Computed values

| Crystal | Symmetry | System | experiment | Theory | Remark | Result |
|---|---|---|---|---|---|---|
| LiInTe2 | R-3m | - | - | PET-MAD-S 1.6 (machine-learned potential) | - | K0 34 GPa |
| K2MoOF5 | I4mm | - | - | GGA-PBEsol | doubtful: two programs disagree under PBEsol | direction-averaged hole mass mh (harmonic mean) 7.551 m0 |
| SrPdSn2Si | I4mm | - | - | MS1 | - | average volume per atom 23.4 Å3/atom |
| Ca5Pd | P-62m | - | - | HSE03 | - | average DOS within approximately ±0.2 eV of the Fermi level 0.653 states/eV per atom |
| LuAuO2 | R-3m | - | - | HSE | - | average volume per atom 15.9 Å3/atom |
| TiTa2Nb3 | P4/mmm | -1.5% [110] uniaxial strain | - | GGA-PBEsol | - | average volume per atom 17.3 Å3/atom |
| SrRu2SiP | I4mm | - | - | MS1 | - | average volume per atom 18.0 Å3/atom |
| CsCuAlF6 | C2 | keeping the CsAgAlF6 lattice | - | r²SCAN | - | magnetic moment per atom 0.11 Bohr magnetons per atom |
| Ti2RhSi2 | P4/mbm | - | - | r²SCAN | doubtful | ρab (phonon-limited, 300 K) 181.1 μΩ·cm; phonon-induced electrical resistivity in the c direction at 300 K 38.42 μΩ·cm; electron-phonon coupling parameter 0.266; electron mean free path (EMFP) at 300 K 4.272 nm |
| Mg5CdZn4Sn2 | I4/mmm | (001) in-plane biaxial strain of +2.4%, no out-of-plane cell relaxation | - | r²SCAN | without LO-TO splitting | highest Γ-point phonon frequency 225 1/cm |
| PdAl2 | Fm-3m | - | - | MACE-MPA-0 (machine-learned potential) | without LO-TO splitting | highest Γ-point phonon frequency 277 1/cm |
| Pd2Cu2Zn | I4/mmm | keeping the Pd2Au2Zn lattice | - | r2SCAN-L | - | average DOS within approximately ±0.2 eV of the Fermi level 0.309 states/eV per atom |
| FrCoF6 | R-3 | - | - | r²SCAN | - | formation enthalpy -2.08 eV per atom |
| NaAuBaTeSe | P2 | - | - | r²SCAN | - | calculated density 5.670 g/cm³; average nearest-neighbor distance 2.757 Å; length of lattice vector a 7.706 Å; cell length b 5.181 Å; unit cell dimension c 8.601 Å; cell angle beta (conventional cell) 105.9 ° |
| Sc2Se | P-3m1 | - | - | r²SCAN | - | average DOS within approximately ±0.2 eV of the Fermi level 1.187 states/eV per atom; mean carrier speed at the Fermi energy 2.129 10⁵ m/s; Drude ħω_p (rms average over x, y and z) 2.782 eV; intraband plasma energy for polarisation parallel to the basal plane 2.699 eV; Drude plasma energy ħω_p along the c axis 2.940 eV; product of resistivity and electron mean free path, averaged over directions 16.43 10⁻¹⁶ Ω m² |
| NbVO5 | Ama2 | - | - | HSE | - | speed of sound (shear waves, polycrystal) 1.960 km s⁻¹; Debye temperature ΘD from the average sound velocity 243.8 K |
| TiPdPb | F-43m | - | - | DFT-LDA | - | formation enthalpy -0.37 eV per atom |
| HfMo5Ge2 | P-4m2 | - | - | GGA-PBEsol | - | formation enthalpy -0.25 eV per atom |
| Sc2PdAl6 | P-3m1 | - | - | PET-MAD-S 1.6 (machine-learned potential) | - | average volume per atom 17.4 Å3/atom |
| beta-cristobalite SiO2 | I-42d | +3% uniaxial strain along [100] | unstrained SiO2 (P42/mnm): optical gap = 8.75 eV (single crystal, 290 K, optical absorption threshold) | RS-DDH | - | calculated smallest valence-to-conduction band gap at the same k-point 10.07 eV |
| Mo3Ni | Pm-3n | - | - | DFT-LDA | - | Poisson's ratio (Hill) 0.320; vL (polycrystal) 6.526 km s⁻¹; speed of sound (shear waves, polycrystal) 3.357 km s⁻¹; Debye temperature ΘD from the average sound velocity 466.1 K |
| HfPdZn2 | F-43m | - | - | r²SCAN | - | frequency of the lowest Γ-point optical mode (negative values denote imaginary frequencies) 124.9 1/cm |
| Ba2AlTaO6 | P4/mmm | - | - | HISS | - | calculated smallest valence-to-conduction band gap at the same k-point 3.508 eV |
| Rb2TiBr6 | I4/m | - | - | r²SCAN | - | calculated energy band gap 1.75 eV |